When La2Zr2O7 (Fd-3m) is measured, the formation enthalpy is -4102 kJ/mol, or -3.865 eV/atom (powder, 298 K, high-temperature oxide melt drop solution calorimetry). Within vdW-DF3-opt2, La2Zr2O7 (Fd-3m) is found to have an E_form of -3.73 eV atom⁻¹.
Cs2SnI6 double perovskite was studied in PBE0 (remark: the highest of several), where its LO phonon frequency at Γ equals 179 cm^-1.
Measurements on InI (Cmcm) find a formation enthalpy of -116 kJ/mol (orthorhombic). InI (Cmcm, #63) was studied in BEEF-vdW, where its E_form equals -0.56 eV atom⁻¹.
Within DFT (LDA), Cr2GeC MAX phase (P63/mmc) is found to have a net magnetization of 0.00 μB/atom.
In experiments on ZrRu (Pm-3m), the formation enthalpy is -137 kJ/mol (calorimetry). Within vdW-DF3-opt2, CsCl-type ZrRu is found to have an E_form of -0.67 eV atom⁻¹.
YFe3 (R-3m, #166) was studied in vdW-DF2, where its cell volume per atom equals 16.2 Å³/atom.
As measured, V2O3 (R-3c) has a formation enthalpy of -1218.8 kJ/mol (hexagonal, 298 K). corundum-type V2O3 (R-3c, #167) was studied in BLYP, where its E_form equals -2.41 eV atom⁻¹.
Within revPBE+D3, Fe2SiO4 (Pnma) (remark: D3 may have made this false; in its own antiferromagnetic order) is found to have a net magnetization of 0.00 μB/atom.
In the lab, Pt2Si (I4/mmm) shows a = 3.933, c = 5.91 Å (tetragonal). Within optB86b-vdW, tetragonal Pt2Si is found to have an a of 3.954 angstrom and a unit-cell edge length c of 5.985 angstrom.
Measurements on MgH2 (P42/mnm) find a volume of 10.27 Å³/atom (diffraction). Within PET-OMATPES (a learned potential that was trained on r²SCAN), at its own relaxed structure and not DFT's, tetragonal MgH2 is found to have a cell volume per atom of 10.1 Å³/atom.
In experiments on KV4O10 (Cmcm), the volume is 13.26 Å³/atom (diffraction). KV4O10 (Cmcm, #63) was studied in r²SCAN0, where its cell volume per atom equals 13.0 Å³/atom.
Within r²SCAN+D3, SnF4 (I4/mmm) is found to have a theoretical min. direct gap of 4.43 eV.
Experiment gives PbCO3 (Pnma) a = 6.141, b = 5.179, c = 8.492 Å (diffraction, on the paper's own axes). cerussite (PbCO3) (Pnma, #62) was studied in optB86b-vdW, where its a equals 6.080 angstrom, its cell length b equals 5.208 angstrom and its unit-cell edge length c equals 8.520 angstrom.
Measurements on RhGe (Pnma) find a volume of 15.01 Å³/atom (diffraction). Within DFT-PBE, B31 RhGe is found to have a cell volume per atom of 15.5 Å³/atom.
Ag2WO4 (Pnn2) was studied in PET-MAD (a learned potential that was trained on r²SCAN), at its own relaxed structure and not DFT's (remark: in space group Pnnm), where its cell volume per atom equals 13.7 Å³/atom.
CuSe3Br (Pmna, #53) was studied in DFT (r2SCAN), where its theoretical min. direct gap equals 1.40 eV.